{"compound": "Ca1 O6 Pb2 W1", "space_group": "No. 87", "method": "DFT-PBE", "average volume per atom [Å³/atom]": 14.5}
{"compound": "Hf2 K1 La1 O6", "space_group": "No. 44", "method": "DFT-PBE", "average volume per atom [Å³/atom]": 14.0}
{"compound": "tetragonal perovskite PbTiO3", "method": "DFT-PBE", "remark": "doubtful", "average volume per atom [Å³/atom]": 14.1, "lab value": "volume 12.63 Å³/atom (diffraction)"}
{"compound": "Mg1 S3 Zn2", "space_group": "No. 160", "method": "DFT-PBEsol", "average volume per atom [Å³/atom]": 20.3}